First-principles data

B2 CoFe [Pm-3m] (+2% [111] uniaxial strain) was studied in DFT (PBEsol), where its volume equals 11.1 Å3/atom. When unstrained CoFe (Pm-3m) is measured, the volume is 11.66 Å³/atom (diffraction). SnZn5S6 [P3m1] was studied in PBE+D3, where its electron effective mass m* equals 0.89 m0. Fe2Co3Ni3 [P4mm] was studied in DFT (PBE), where its net magnetic moment μ equals 1.51 Bohr magnetons per atom. Within PET-OMat-S (machine-learned potential), InBNSb [R3m] is found to have a lowest Γ-point phonon frequency excluding acoustic modes (imaginary reported as negative) of 80.25 cm^-1. WS3 (tungsten trisulfide) [P4/ncc] (external pressure of 3 GPa) was studied in PET-OMat-S (machine-learned potential) (remark: doubtful: it relaxed to a cell whose proportions differ from the given one's by over 8%), where its volume equals 23.0 Å3/atom. Within GFN1-xTB (tight binding), zinc-blende gallium phosphide (+1.6% equibiaxial strain in (001)) is found to have a lowest Γ-point phonon frequency excluding acoustic modes (imaginary reported as negative) of 290.6 cm^-1. Within DFT (PBE), Ta4NbWCN5 [Pm] (+1.5% [010] uniaxial strain) is found to have an electronic DOS in a window of about ±0.4 eV centered on the Fermi energy of 0.152 states/eV per atom, a strain energy E_s of 4.630 meV/atom and a uniaxial tensile stress (negative in compression) of 8.610 GPa. AlBN2 [P3m1] (-3.6% equibiaxial strain in (0001)) was studied in DFT (PBE), where its strain energy E_s equals 39.84 meV/atom and its mean biaxial stress (tension positive) equals -22.60 GPa.